First-principles data

Q: What does PBEsol+D3 give for KRbAu2 [Fm-3m]?
A: The V/N is 28.2 Å3/atom.

Q: What does PBEsol give for Ru2CoPdSi8 [R3m]?
A: The V/N is 14.4 Å3/atom.

Task: estimate the PET-MAD-S 1.6 (machine-learned potential) result for Y3CdAlS7 [P63] (+0.75% biaxial strain in the (0001) plane).
Answer: V/N 21.5 Å3/atom

Task: estimate the r²SCAN+SOC result for L12 TaIr3 [Pm-3m].
Answer: V/N 14.8 Å3/atom
As measured, it has a volume of 14.70 Å³/atom (diffraction).

Task: estimate the r²SCAN+SOC result for MgCu2-type SrAl2 [Fd-3m].
Answer: V/N 23.5 Å3/atom

Task: estimate the PBE result for Fe4C [Pm-3m] (spins ferromagnetic).
Answer: V/N 10.8 Å3/atom

Task: estimate the PBE result for CdZnTe2 [P-4m2] (-0.5% uniaxial strain along [100]).
Answer: V/N 33.2 Å3/atom

Task: estimate the optB88-vdW result for SnPbSi6 [R3m] (-1% biaxial strain in the (0001) plane).
Answer: V/N 23.9 Å3/atom

Task: estimate the EAM (force field) result for Ni3Ag3Al2 [Pmm2] (+1% biaxial strain in the (001) plane).
Answer: V/N 15.3 Å3/atom

Q: What does PBEsol give for AgCuIn [Cm] (+3% biaxial strain in the (001) plane)?
A: The V/N is 16.5 Å3/atom.

Q: What does LDA give for Pb2ZrSnO6 [Amm2]?
A: The V/N is 13.6 Å3/atom.

Q: What does PBE give for MgZn4Se5 [R3m]?
A: The V/N is 24.8 Å3/atom.